{"compound": "hcp Hf", "space_group": "P63/mmc", "method": "DFT-PBE", "density of electronic states g(E) within roughly 0.2 eV on either side of the Fermi level [states/eV per atom]": 0.791, "mean Fermi speed [10⁵ m/s]": 3.994, "Voigt–Reuss–Hill shear modulus [GPa]": 56.28, "polycrystalline Young's modulus (Hill) [GPa]": 144.0, "elastic constant C11 [GPa]": 183.0, "elastic constant C12 [GPa]": 72.13, "experimental value": "shear modulus 55.8 GPa (hcp), Young's modulus 137.9 GPa, C11 188.1 GPa (hexagonal, single crystal, 298 K), C12 77 GPa (hexagonal, single crystal, 298 K)"}
{"compound": "TaZrC2", "space_group": "P-6m2", "method": "DFT-PBE", "density of electronic states g(E) within roughly 0.2 eV on either side of the Fermi level [states/eV per atom]": 0.673, "mean Fermi speed [10⁵ m/s]": 3.255}
{"compound": "TaW2", "space_group": "I4/mmm", "method": "SCAN", "density of electronic states g(E) within roughly 0.2 eV on either side of the Fermi level [states/eV per atom]": 0.366, "mean Fermi speed [10⁵ m/s]": 8.587}
{"compound": "HfZrBSi", "space_group": "P4/mmm", "system": "on the lattice of HfZrCSi", "method": "DFT-r2SCAN", "density of electronic states g(E) within roughly 0.2 eV on either side of the Fermi level [states/eV per atom]": 0.353, "mean Fermi speed [10⁵ m/s]": 7.444}
{"compound": "K", "space_group": "Im-3m", "method": "RPBE", "density of electronic states g(E) within roughly 0.2 eV on either side of the Fermi level [states/eV per atom]": 0.648, "mean Fermi speed [10⁵ m/s]": 9.326, "Drude plasma energy ħω_p averaged over directions [eV]": 4.620, "⟨ρλ⟩ (orientational average) [10⁻¹⁶ Ω m²]": 21.00, "experimental value": "plasma energy 3.72 eV (bcc, optical)"}
{"compound": "beta-LiAl", "space_group": "Fd-3m", "system": "+2% biaxial strain in the (001) plane", "method": "DFT-PBE", "density of electronic states g(E) within roughly 0.2 eV on either side of the Fermi level [states/eV per atom]": 0.170, "mean Fermi speed [10⁵ m/s]": 6.059, "Drude plasma energy ħω_p averaged over directions [eV]": 3.160, "Drude plasma frequency for light polarized in the basal plane [eV]": 3.412, "c-axis Drude plasma frequency [eV]": 2.583, "⟨ρλ⟩ (orientational average) [10⁻¹⁶ Ω m²]": 35.32}
{"compound": "ε-Ti2N", "system": "+2.4% uniaxial strain along [110]", "method": "DFT-PBEsol", "density of electronic states g(E) within roughly 0.2 eV on either side of the Fermi level [states/eV per atom]": 0.485, "Drude plasma energy ħω_p averaged over directions [eV]": 3.764, "⟨ρλ⟩ (orientational average) [10⁻¹⁶ Ω m²]": 13.02, "total energy per atom referenced to zero strain [meV per atom]": 7.819, "uniaxial stress (+ tensile, − compressive) [GPa]": 8.527}
{"compound": "body-centered cubic Li", "system": "-3% biaxial strain in the (001) plane", "method": "DFT-PBEsol", "density of electronic states g(E) within roughly 0.2 eV on either side of the Fermi level [states/eV per atom]": 0.487, "mean Fermi speed [10⁵ m/s]": 8.246, "Drude plasma energy ħω_p averaged over directions [eV]": 6.713, "Drude plasma frequency for light polarized in the basal plane [eV]": 6.726, "c-axis Drude plasma frequency [eV]": 6.686, "⟨ρλ⟩ (orientational average) [10⁻¹⁶ Ω m²]": 9.382, "experimental value": "unstrained Li (Im-3m): plasma energy 6.4 eV (Drude fit to optical data)"}